DFT-PBEsol run on Ni3In2Bi2(001) surface [C2/m, No. 12], 5.1 Å thick layer finished: N(E) within ~0.2 eV of E_F = 0.782 states/eV per atom
CHGNet 0.3.0 (machine-learned potential) run on Fe3Co2 [R-3m, No. 166] finished: V/N = 11 Å³ per atom
DFT-PBE run on TiPdSi2(100) surface [Pmn2_1, No. 31], 5.9 Å thick layer finished: specific surface energy = 1.2 J/m2
DFT (LDA) run on modderite (CoAs), (010) slab, 7.0 Å thick layer finished: magnetic moment = 0.0 μB/atom
DFT (LDA) run on beta-GaS, isolated sheet, 1L nanosheet finished: E_vac − E_VBM = 6.3 eV [observed: GaS (P63/mmc): ionisation energy = 6.5 eV]
DFT-PBEsol run on cooperite (PtS) finished: V/N = 18 Å³ per atom [observed: volume = 18.36 Å³/atom (diffraction)]
DFT (LDA) run on C40 TaSi2(0001) surface, 11.0 Å thick layer finished: electron work function = 4.3 eV [observed: TaSi2 (P6222): work function = 4.71 eV (298 K)]
DFT-PBE run on Co3AlFe2 [P-3m1, No. 164] finished: N(E) within ~0.4 eV of E_F = 0.511 states/eV per atom, spin polarization around the Fermi energy = -23.12 %, max. atomic spin moment m_s = 2.744 μB
rev-vdW-DF2 run on alpha-SnO, isolated sheet, 2L finished: E_vac − E_VBM = 4.8 eV [observed: SnO (P4/nmm): ionisation energy = 4.65 eV (film, p-type, measured in air, photoelectron spectroscopy in air)]
DFT-PBE run on In2AlGaZn2O8 [R3m, No. 160] (remark: doubtful: the cell and its end members may not have kept one structure) finished: ΔH_mix relative to InGaZnO4 (R3m) and InAlZnO4 (R3m) = 1.768 meV atom⁻¹
PBEsol+D3(BJ) run on Mg2Cd2CaZnO6 [Cm, No. 8] (remark: doubtful) finished: m_h* (harmonic average over directions) = 2.493 m₀
r2SCAN+D3(BJ) run on BiSb5Te9 [Cm, No. 8], isolated sheet, 2L finished: E_vac − E_VBM = 4.9 eV
PET-OMat-S (machine-learned potential) run on Pd2IrNiSi8 [P2/m, No. 10] (remark: doubtful: it relaxed to a cell whose proportions differ from the given one's by over 8%) finished: Debye temperature Θ_D from the average sound velocity = 291.1 K
SCAN run on Al2AsSb [R3m], neutral Sb-on-Al antisite (next to 3 As and 1 Sb), 28-atom cell, from the pure elements (remark: doubtful: it includes the strain energy of another functional's geometry) finished: formation energy = 1.8 eV
DFT-PBEsol run on CaGa2(10-10) surface [P6_3/mmc, No. 194], 7.7 Å thick layer (remark: doubtful) finished: N(E) within ~0.2 eV of E_F = 0.729 states/eV per atom
WC run on Ni2SiO4 [Fd-3m] finished: max. atomic spin moment m_s = 1.557 μB [observed: Ni2SiO4 (Pnma): ordered moment = 2.08 μB (for Ni, the larger of two sites' moments, at 2 K, by neutron diffraction, on a powder)]